First-principles data

BiSeCl [P63mc] by DFT-LDA -> ΔEf -0.79 eV atom⁻¹
CoIn₂ [P4/mmm, No. 123] by HSE06 hybrid DFT (remark: doubtful: it includes the strain energy of another functional's geometry) -> ΔEf 0.18 eV atom⁻¹
HfNb2N [P4/nmm] by PET-OMAD-S (machine-learned potential) -> elastic stiffness constant C44 39.33 GPa, νH 0.360, longitudinal acoustic velocity (polycrystalline average) 4.895 km s⁻¹, transverse acoustic velocity vT in polycrystalline form 2.290 km s⁻¹, Debye temperature (elastic) 313.3 K
Ti₂Tc₂NiPdAl₂ [P-4m2, No. 115], 1 + 1 superlattice by DFT-LDA (remark: doubtful: the average over energy may be far from the value at the Fermi level itself, and can even change the other way) -> DOS within ~0.4 eV of EF 0.391 states/eV per atom
Hf₂Zr₂C [P4/mmm, No. 123], 1 + 1 superlattice by DFT-LDA -> volume 18.3 Å³/atom
ZnIn₂GeAs₂P₂ [Fmm2, No. 42], 1 + 1 superlattice by DFT (PBEsol) -> calculated E_gap 0.18 eV
Mo₂SiP [Pmc2₁, No. 26], 1 + 1 superlattice by PET-OMAD-S (machine-learned potential) -> volume 14.4 Å³/atom
Ca₂MgBeSb₂H₂ [P3m1, No. 156], 3 + 3 superlattice by HSE06 hybrid DFT -> calculated E_gap 1.04 eV
Hf4Os2Al3In3 [P-3m1], 2 + 2 superlattice by PET-OMAD-S (machine-learned potential) -> ΔEf -0.26 eV atom⁻¹
hexagonal Ti₃Sn by WC -> DOS within ~0.4 eV of EF 1.254 states/eV per atom
FeNiPd3Au [Pmmm], 1 + 1 superlattice by DFT (PBEsol) -> crystal density 12.55 g/cm^3, average distance from each atom to its closest neighbor 2.613 Å, unit-cell parameter a 3.791 Å, unit-cell parameter b 3.833 Å, lattice constant c 11.49 Å, Fe–neighbour distance averaged over the 12 closest atoms 2.686 Å
In₂Au₄BiSb [Amm2, No. 38], 2 + 2 superlattice by DFT (PBEsol) -> DOS within ~0.4 eV of EF 0.379 states/eV per atom
CdZn5S6 [R3] by r2SCAN meta-GGA -> average electron effective mass 0.19 m_0
GdAsO4 [I41/amd] by HSE06 hybrid DFT -> net magnetic moment μ 1.17 μB/atom
Hg₃ZnSe₂Te₂ [P3m1, No. 156] by DFT (PBEsol) -> ΔEf -0.23 eV atom⁻¹
A-type Y₂O₃ by r2SCAN meta-GGA -> modulus of rigidity (Hill average) 52.28 GPa, polycrystalline Young's modulus (Hill) 140.8 GPa, elastic stiffness constant C11 263.4 GPa, elastic stiffness constant C12 149.2 GPa, elastic stiffness constant C13 101.6 GPa, elastic stiffness constant C33 184.9 GPa [experiment: Y2O3 (Ia-3): shear modulus 66.3 GPa (single crystal, 295 K, Brillouin spectroscopy), Young's modulus 173 GPa (polycrystal, 293 K)]